Simulation summary

Crystal	Symmetry	Case	Functional	Volume per atom [Å³ per atom]	experiment
Au3In2	Fddd	-	PET-MAD-S 1.6 (machine-learned potential)	21.3	-
Ta5CuAl4	P4/mmm	-	BEEF-vdW	16.5	-
Au3In4Sn	P4mm	-	PET-OMat-S (machine-learned potential)	23.4	-
V2WO8	P1	Cm chemical order, 50% hetero-pairs	DFT (PBEsol)	12.8	-
B20 MnGe	-	+3% [001] uniaxial strain	MACE-MPA-0 (machine-learned potential)	13.7	-
C4Cl4S3	P-1	at 1.5 GPa	r2SCAN+D3(BJ)	18.8	C4Cl4S3 (P-1) at ambient pressure: volume = 21.18 Å³/atom (180 K, diffraction)
delta′-Ti2N	I41/amd	-	SevenNet-l3i5 (machine-learned potential)	12.8	volume = 12.58 Å³/atom (diffraction)
LiSr2CuO4	P4/mmm	-	B3PW91	13.2	-